Simulation summary

zinc-blende GaAs in F-43m, (110) surface, 8.0 Å film by HSE03 -> conduction band minimum below the vacuum level 3.8 eV [experiment: electron affinity 4.07 eV (single crystal, (110) face, photoelectric threshold minus gap)]
Te2 W1, atomically thin sheet by DFT-PBEsol -> conduction band minimum below the vacuum level 3.5 eV
α-GeSe in Pnma, sheet, 1 layer by rev-vdW-DF2 -> conduction band minimum below the vacuum level 3.5 eV [experiment: GeSe (Pnma): electron affinity 4.27 eV (ionisation energy less the band gap)]
Ca1 Pb1 S2 in R-3m, (11-20) surface, 8.1 Å film by DFT-PBE -> conduction band minimum below the vacuum level 2.5 eV
C, substitutional Ge impurity (Ge_C) in a sheet, 1 in 32 by DFT-PBEsol (remark: doubtful) -> conduction band minimum below the vacuum level 4.3 eV
beta-Ga2O3, (100) surface, 6.0 Å film by PBE+D3 -> conduction band minimum below the vacuum level 4.8 eV [experiment: electron affinity 4 eV (single crystal, (100) face, photoemission spectroscopy)]
Ga2 In1 S1 Se2 in Cm, atomically thin sheet, 1 layer by PBE+D3(BJ) -> conduction band minimum below the vacuum level 4.0 eV
monoclinic GaAlO3, (100) surface, 17.5 Å film by HSE06@PBE -> conduction band minimum below the vacuum level 3.2 eV
Br3 Cr1, atomically thin sheet by DFT-PBEsol -> conduction band minimum below the vacuum level 4.6 eV
In1 Rb1 Te2, thin (101)-oriented layer, about 8 Å thick, with Au for the outermost Rb by TPSS -> conduction band minimum below the vacuum level 4.0 eV
cubic SnO2 in Pa-3, (001) surface, 10.2 Å film by HSE03 -> conduction band minimum below the vacuum level 6.5 eV [experiment: SnO2 (P42/mnm): electron affinity 4.9 eV]
S1 Se5 Sn3 in Cm, atomically thin sheet, 2 layers by r2SCAN+D3(BJ) (remark: doubtful) -> conduction band minimum below the vacuum level 5.2 eV
S3 Sb4 Te3, neutral Te vacancy (V_Te) (6-fold site) in a sheet, 20-atom cell by DFT-PBE -> conduction band minimum below the vacuum level 4.5 eV
low cristobalite (SiO2), (100) surface, 5.1 Å film by PBE0@PBE -> conduction band minimum below the vacuum level 2.0 eV [experiment: SiO2 (amorphous): electron affinity 0.9 eV (298 K)]
Ge3H, sheet by r2SCAN+D3(BJ) -> conduction band minimum below the vacuum level 3.9 eV
vacancy-ordered double perovskite Cs2SnCl6, (111) surface, 18.6 Å film by HSE06@PBE -> conduction band minimum below the vacuum level 3.8 eV
BaSnF4 in P4/nmm, sheet, 2 layers by PBE+D3(BJ) -> conduction band minimum below the vacuum level 2.2 eV
Cd1 Mg4 S5 in R3m, (11-20) surface, 4.1 Å film by revTPSS -> conduction band minimum below the vacuum level 3.2 eV
zircon-type YAsO4 in I41/amd, (110) surface, 10.0 Å film by MS2 -> conduction band minimum below the vacuum level 3.8 eV
Ag2CO3 in P21/m, (001) surface, 9.8 Å film by DFT-r2SCAN -> conduction band minimum below the vacuum level 5.0 eV
Na2S, (111) film, about 11 Å thick, with K for the outermost Na by HSE06@PBE -> conduction band minimum below the vacuum level 0.8 eV
HfSe2 in P63/mmc, sheet, 2 layers by PBE+D3(BJ) -> conduction band minimum below the vacuum level 5.6 eV
C1 Si1 in P-6m2, atomically thin sheet, 2 layers by DFT (LDA) (remark: doubtful) -> conduction band minimum below the vacuum level 3.6 eV [experiment: C1 Si1 (4H, P63mc): electron affinity 3.8 eV (approximate value)]
Be1 Mg1 O2 in P3m1, (11-20) surface, 7.6 Å film by DFT-PBE -> conduction band minimum below the vacuum level 1.9 eV